1. MnPtCoGe (space group F-43m): hybrid DFT (HSE06) density of states within about 0.2 eV of the Fermi level 0.164 states/eV per atom, spin polarisation near the Fermi level 72.21 %, largest spin moment on one atom 4.133 μB
2. NaBa2PtO6 (space group P4/mmm, No. 123): DFT (PBEsol) calculated band gap 0.00 eV
3. Ag2SbF8 (space group C2/m, No. 12): SevenNet-0 (machine-learned potential) (remark: doubtful: it includes the strain energy of another functional's geometry) energy of formation -1.73 eV per atom
4. HfMgTi2As2 (space group I4mm, No. 107): hybrid DFT (HSE06) calculated band gap 0.00 eV
5. In4N2PAs (space group Pmm2, No. 25), P = 4.5 GPa: PET-OMAD-S (machine-learned potential) volume 19.7 Å³ per atom
6. 27R-carborundum: hybrid DFT (HSE06) calculated band gap 2.95 eV [experimental value: SiC (6H, P63mc): band gap 2.86 eV (300 K)]
7. Si6C5Sn (space group P3m1), at 1.5 GPa: rev-vdW-DF2 density of states within about 0.4 eV of the Fermi level 0.246 states/eV per atom
8. GaAl5P6 (space group P31m, No. 157), uniaxial strain ∥ [11-20]: -0.5%: DFT (PBEsol) lowest optical phonon at the zone centre (negative if imaginary) 91.82 cm⁻¹, mean electronic relative permittivity 8.732, long-wavelength refractive index (mean over directions) 2.955
9. Sn3SeS3Te2 (space group P3m1, No. 156): vdW-DF3-opt2 density of states within about 0.2 eV of the Fermi level 0.269 states/eV per atom
10. Ba4Ta2O9 (space group P6_3/m, No. 176), uniaxial strain ∥ [1-100]: +2.4%: DFT (r2SCAN) volume 17.9 Å³ per atom [experimental value: unstrained Ba4Ta2O9 (P63/m): volume 17.83 Å³/atom (diffraction)]
11. ZnAl2C (space group R-3m, No. 166): MACE-MPA-0 (machine-learned potential) (remark: without LO-TO splitting) top optical phonon 502 cm⁻¹
12. RuCuO3 (space group R-3, No. 148): DFT (r2SCAN) (remark: doubtful: a missing or small moment may come from starting with too little spin, or none) density of states within about 0.2 eV of the Fermi level 0.681 states/eV per atom
13. YPdAu4 (space group R3m, No. 160): DFT (PBEsol) (remark: without LO-TO splitting) top optical phonon 261 cm⁻¹
14. Sn3S2Se2Te2 (space group P-3m1, No. 164), P3m1 atomic arrangement with 17% mixed pairs: DFT (LDA) (remark: doubtful: it includes the strain energy of another functional's geometry) energy relative to the P3m1 order with 33% unlike pairs 0.139 meV/atom
15. Ga2AlN2P (space group P3m1), at 20 GPa: hybrid DFT (HSE06) density of states within about 0.2 eV of the Fermi level 0.065 states/eV per atom
16. BaPtCdGa2 (space group I-4m2, No. 119): PET-OMat-S (machine-learned potential) volume 23.8 Å³ per atom